Calculated properties

We ran hybrid DFT (HSE06) on 1T-HfS2 [P-3m1] and found that its theoretical direct gap Eg,dir is 2.686 eV. We ran PBE+D3(BJ) on ordered GaSe0.25S0.75 [P3m1] ((0001) biaxial strain, ε = +1.2%) and found that its theoretical direct gap Eg,dir is 1.058 eV. When Te6O11Br2 [Cmcm] (+1.5% shear strain between [001] and [010]) is calculated with MS2, the theoretical direct gap Eg,dir is 2.796 eV. We ran r2SCAN+D3(BJ)-ATM on trigonal K2GeF6 and found that its theoretical direct gap Eg,dir is 7.286 eV. When PbZn4S5 (lead zinc sulfide) [R3m] is calculated with hybrid DFT (HSE06), the theoretical direct gap Eg,dir is 1.990 eV. When CuAu-ordered Al0.5Ga0.5As [P-4m2] (uniaxial [100] strain of +1%) is calculated with DFT (r2SCAN), the theoretical direct gap Eg,dir is 1.469 eV. When SrC2N2S2 [C2/c] is calculated with DFT-PBEsol, the theoretical direct gap Eg,dir is 3.748 eV. When GeSi9 [I-4] is calculated with DFT-PBEsol, the theoretical direct gap Eg,dir is 1.128 eV. When Mg2ZnO3 (magnesium zinc oxide) [P-3m1] ((0001) biaxial strain, ε = +1%) is calculated with HSE06@PBE, the theoretical direct gap Eg,dir is 5.302 eV. We ran HSE06@PBE on AgAsO2 [C2] (+1.5% [001] uniaxial strain, lateral dimensions fixed) and found that its theoretical direct gap Eg,dir is 3.895 eV. When TiO2 (titanium oxide) [P6422] ((0001)-plane biaxial strain: -3%, cell clamped out of plane) is calculated with DFT-PBEsol, the theoretical direct gap Eg,dir is 3.800 eV. In the lab, unstrained TiO2 (anatase, I41/amd) shows a smallest direct gap of 3.98 eV (experiment quoted from earlier work). We ran PBE0 on AlCl3 [C2/m] (-0.5% uniaxial strain along [010]) and found that its theoretical direct gap Eg,dir is 7.431 eV. When SnGe2Si3N8 [C2] ((001)-plane biaxial strain: +2%, cell clamped out of plane) is calculated with HSE06@PBE, the theoretical direct gap Eg,dir is 3.576 eV. We ran DFT-PBE on YAlO3 (yttrium aluminum oxide) [R-3c] and found that its theoretical direct gap Eg,dir is 5.124 eV. When rock-salt SrS [Fm-3m] (at 6 gigapascals) is calculated with DFT (r2SCAN), the theoretical direct gap Eg,dir is 3.175 eV. Experiment gives SrS (NaCl structure, Fm-3m) at ambient pressure a smallest direct gap of 4.83 eV (2 K, at X). When magnesite (MgCO3) [R-3c] ((0001) biaxial strain, ε = +1%) is calculated with HSE06@PBE, the theoretical direct gap Eg,dir is 7.628 eV.